Crystal & Symmetry & System & Method & Remark & Result & measured \\
\hline
rock-salt ClCs & - & (1 1 0) face, thickness t = 7.5 Å & WC & - & electron affinity 0.60 eV & - \\
zinc-blende SZn & F-43m & (1 1 0) face, thickness t = 11.4 Å & HSE06@PBE & - & electron affinity 3.27 eV & electron affinity = 3.8 eV ((110) face, photoemission ionisation energy minus band gap) \\
tetragonal NaSbZn & P4/nmm & (1 0 0) face, thickness t = 4.4 Å & RPBE & - & ionization energy 3.03 eV & - \\
tetragonal S$_{2}$SeTe$_{3}$Zn$_{6}$ & P-4m2 & - & DFT-PBEsol & - & energy of formation -0.54 eV/atom & - \\
trigonal Al$_{2}$AsCaIn & P3m1 & - & PET-OMat-S (machine-learned potential) & - & lowest optical phonon at the zone centre (negative if imaginary) 56.43 cm⁻¹ & - \\
YSn3 & Pm-3m & (111) surface, 5.3 Å film & DFT-PBEsol & doubtful: it includes the strain energy of another functional's geometry & surface energy 0.54 J/m2 & - \\
tetragonal AlAs & I-4m2 & neutral As vacancy, +1.5% biaxial strain in the (001) plane, 32-atom supercell & PBE0 & - & calculated widest gap near the Fermi level 1.673 eV; calculated gap between filled and empty levels 0.000 eV & undoped AlAs (zincblende, F-43m): band gap = 2.15 eV (300 K, indirect) \\
tetragonal O$_{2}$Sm$_{2}$Te & I4/mmm & (1 0 1) face, thickness t = 7.5 Å & DFT-PBEsol & - & mean distance to the nearest neighbour 2.399 Å; distance between the film's outermost nuclei 5.867 Å; shortest distance between two atoms 2.144 Å & - \\
CoNi2RuSi8 & P4/mmm & - & RPBE & - & density of states within about 0.4 eV of the Fermi level 0.283 states/eV per atom & - \\
AgCrSSe & R3m & As substituting for Se, 1 in 7 & DFT-PBE & - & substitution energy 1.01 eV & - \\
orthorhombic ordered Zr$_{0.5}$Ti$_{0.5}$Ge & Amm2 & - & DFT-PBE & - & energy of formation -0.52 eV/atom & - \\
cubic O$_{3}$SrTi & Pm-3m & - & SevenNet-l3i5 (machine-learned potential) & - & longitudinal speed of sound in a polycrystal 7.751 km/s; transverse speed of sound in a polycrystal 4.481 km/s; elastic Debye temperature 642.1 K & longitudinal speed of sound = 8.03 km/s (perovskite structure, polycrystal), transverse speed of sound = 4.77 km/s (perovskite, isotropic aggregate value), Debye temperature = 490 K \\
tetragonal Li$_{4}$O$_{4}$W & I4/m & - & MACE-MPA-0 (machine-learned potential) & doubtful: it relaxed to a cell whose proportions differ from the given one's by over 8% & volume 11.5 Å³/atom & - \\
monoclinic BiSbTe$_{3}$ & Cm & nanosheet, layer count 2 & PBE+D3 & - & electron affinity 4.33 eV & - \\
cubic TeZn & - & (1 1 0) face, thickness t = 6.6 Å & hybrid DFT (HSE06) & - & electron affinity 3.34 eV & TeZn (zincblende, F-43m): electron affinity = 3.53 eV \\
trigonal N$_{2}$SiZn & P3m1 & (11-20) face, thickness t = 6.1 Å & HSE06@PBE & - & calculated smallest direct gap 2.753 eV & - \\